Simulation summary

the Ag-Cu-Sn compound Ag<sub>2</sub>CuSn (I-4m2) was studied in MACE-MPA-0 (machine-learned potential) (remark: without LO-TO splitting), where its highest zone-center phonon frequency equals 144 cm-1.
the magnesium cadmium zinc oxide MgCd<sub>3</sub>Zn<sub>2</sub>O<sub>6</sub> (P3m1) was studied in r²SCAN, where its volume equals 14.0 Å³/atom.
ordered Hf<sub>0.5</sub>Ti<sub>0.5</sub>Si<sub>2</sub> (Amm2) was studied in LDA, where its density of states within about 0.2 eV of the Fermi level equals 0.241 states/eV per atom.
Tl2Ga2SSe3 (P3m1) (at 0.5 GPa) was studied in HSE06 (remark: doubtful: the step to a band edge, which was taken from another method's bands, may not hold here), where its theoretical smallest direct gap equals 0.470 eV.
the La-Pt-Au-Al compound La<sub>2</sub>PtAuAl<sub>6</sub> (Cm) (at 2 GPa) was studied in PBEsol, where its lattice constant a equals 11.55 Å, its lattice constant b equals 4.308 Å, its lattice constant c equals 8.627 Å, its density equals 6.934 g/cm³, its mean distance to the nearest neighbour equals 2.613 Å and its shortest distance from Au to its first shell of neighbours equals 2.477 Å.
TlSbS<sub>3</sub> (Pnma) was studied in r²SCAN, where its volume equals 24.9 Å³/atom.
the Au-Pb compound Au<sub>2</sub>Pb (Fd-3m) was studied in PBE, where its volume equals 22.3 Å³/atom. When Au2Pb (Fd-3m) is measured, the volume is 20.75 Å³/atom (diffraction).
Ag was studied in PBE, where its density of states within about 0.2 eV of the Fermi level equals 0.274 states/eV per atom, its mean Fermi velocity equals 13.96 10⁵ m/s, its shear modulus (Hill average) equals 27.52 GPa, its Young's modulus (Hill average) equals 75.00 GPa, its elastic constant C11 equals 110.8 GPa and its elastic constant C12 equals 81.09 GPa. When Ag (Fm-3m) is measured, the shear modulus is 30 GPa (bulk), the Young's modulus is 83 GPa (fcc), the C11 is 120 GPa (fcc, single crystal, 298 K) and the C12 is 90.7 GPa (fcc, single crystal, 298 K).